Simulation summary

formula & symmetry & system & functional & remark & result & observed \\
\hline
Al5Ga2P6As & R3m & external pressure of 3 GPa & HSE06 & - & volumetric strain -3.147 % & - \\
HfZr2Pt4Bi4 & Ama2 & - & r²SCAN & doubtful & average electron effective mass 0.23 m0 & - \\
HfTi2Cr2N5 & R3m & -3.6% biaxial strain in the (10-10) plane & PBEsol & - & net magnetization 0.36 μ_B/atom & - \\
bcc Ag & - & +2.4% [001] uniaxial strain & PBEsol & - & DOS within ~0.2 eV of E_F 0.276 states/eV per atom; mean carrier speed at the Fermi energy 13.80 10⁵ m/s; axial stress under uniaxial loading (tensile positive) -1.563 GPa & - \\
TiAuAl & P63/mmc & -0.75% biaxial strain in the (10-10) plane & EAM (force field) & - & E_strain 0.904 meV atom⁻¹; mean in-plane stress (negative in compression) -1.090 GPa & - \\
trigonal Se & - & - & PET-MAD-S 1.6+D3(BJ) (machine-learned potential) & - & mean atomic volume 27.5 Å³ per atom & volume = 27.26 Å³/atom (diffraction) \\
SnGe4Se5 & Immm & -1% uniaxial strain along [001] & SOGGA11 & - & mean atomic volume 21.7 Å³ per atom & - \\
CoSi2 & Pnnm & - & r²SCAN & - & DOS within ~0.4 eV of E_F 0.376 states/eV per atom & - \\